AlMe2(OiPr) adsorbed on dried amorphous SiO2, with strained, exposed Si and 1.4 free OH per nm² (coverage 0.69 per nm², intact) was studied in RPBE-D3//r2SCAN+rVV10 (remark: the same calculation in r2SCAN+rVV10 missed its lab check; one small patch, and a learned potential made the glass; counts from the monomer, though the vapour can be largely dimers; the surface is metastable, as it has a lower form; at best metastable, as a reacted form is lower in r2SCAN+rVV10), where its adsorption energy (negative if bound) equals -1.85 eV.
Within r2SCAN+rVV10, a C atom (in C2H5Zn; bonded to 3 H and C) of the adsorbed product of the step ZnEt2 → ZnEt* + Et* on clean Rh(111) (coverage 1.01 per nm²) (remark: the product may have lower forms) is found to have a smallest bond length d(C–H) of 1.09 Å, a d_max(C–H) of 1.10 Å, a bonded C–C distance of 1.53 Å and a height relative to the topmost heavy atom of the surface before adsorption of 4.0 Å.
Within ωB97M-V/SMD//B3LYP-D4 with 12 explicit outer waters and a learned potential's vibrations, the aqueous conversion of [Ba(C3H2O4)(H2O)6] (dodecahedral, singlet, ligand bound by 2 carboxyl O) to [Ba(C3H2O4)(H2O)7] (square antiprismatic, singlet, ligand bound by 1 carboxyl O) (balanced by liquid water; ligand, in any protonation state: malonate) (remark: not checked against measurements; unsure by about 10 kJ/mol) is found to have a Gibbs energy change under standard-state conditions at 25 °C of 18.0 kJ mol⁻¹.
Within DFT-HSE06, tantalum replacing hafnium (Ta_Hf) in ordered Hf₀.₅Zr₀.₅O₂ (Cmmm, orthorhombic) (remark: this method missed its lab check on levels) is found to have a FWHM at 300 K of the luminescence from hole capture by a centre of charge 0 of 0.73 eV.
the splitting of surface-bound Ta(CH₃)₂NCl₂ into surface-bound Ta(CH₃)NCl₂ and CH₃ on the nitrogen-terminated (101̄1) face of the epsilon phase of TaN was studied in optB88-vdW//rev-vdW-DF2 (remark: this method puts whole depositions too far uphill), where its reaction energy with each species adsorbed separately equals -1.04 eV.
Within RPBE, 9R Li (R3̄m, rhombohedral) is found to have a lattice parameter a of 3.0987 Å and a c-axis lattice parameter of 22.7807 Å. As measured, it has a = 3.101, c = 22.765 Å (20 K, diffraction).
Within r2SCAN on r2SCAN+rVV10 geometries, a surface Ti atom (bonded to 5 N, and to O of the adsorbate; 0.1 Å above the adsorbate-free surface's top heavy atom; one of 2 alike) beside intact adsorbed O2 on bare TiN(100) (coverage 0.86 per nm²) is found to have a net Bader charge of the titanium atom in the ground state of 1.97 e and a net Bader charge of the core-ionized titanium atom, core-hole charge included of 1.60 e.
the gas-phase dissociative ionization e⁻ + InMePh → InPh⁺ + CH3 + 2 e⁻ was studied in B2GP-PLYP-D3(BJ)//ωB97X-D3(BJ) (remark: not checked against measurements), where its 0 K thermochemical threshold energy equals 8.25 eV.
Si on the Ti sublattice at the (131) twin in C54 TiSi₂ (2.74 solute atoms per nm², with a the shortest axis and c the longest) was studied in DFT-r2SCAN, where its smallest distance between two Si atoms equals 2.47 Å, its minimum Si-Ti distance equals 2.78 Å, its net atomic charge of the Si solute from Bader analysis equals -0.19 e and its segregation-induced normal expansion of the grain boundary, relative to the undecorated boundary equals 0.05 Å.
dissociative ionization of gaseous C₂F₅COF by electron impact to give CF₂CFO + CF₃⁺ + 2 e⁻ (parent molecule: pentafluoropropionyl fluoride) was studied in PBE0-D3(BJ)//ωB97X-D3(BJ), where its 0 K thermochemical threshold energy equals 12.36 eV.
A Sn atom (in C6H18N3Sn; bonded to 3 N, and to Ir of the surface) of reacted Sn(NMe2)4 (split into C6H18N3Sn (on Ir) and C2H6N (on Ir)) on bare Ir(111) (coverage 0.98 per nm²) was studied in r2SCAN ΔSCF on r2SCAN+rVV10 geometries (remark: not checked against measurements; other products may be lower), where its core-level Sn 3d5/2 binding-energy shift (relative to Sn bonded to 4 N in gaseous Sn(NMe2)4, after adding the adsorbate-free surface's work function) equals -0.15 eV, its initial-state part of the Sn 3d5/2 shift (relative to Sn bonded to 4 N in gaseous Sn(NMe2)4, after adding the adsorbate-free surface's work function) equals 2.14 eV and its final-state (screening) part of the Sn 3d5/2 shift (relative to Sn bonded to 4 N in gaseous Sn(NMe2)4, after adding the adsorbate-free surface's work function) equals -2.29 eV.
Within CCSD(T)//ωB97X-D3(BJ), CdH → Cd + H (gas phase) (remark: not checked against measurements) is found to have a ΔE_diss(0 K) of 0.66 eV.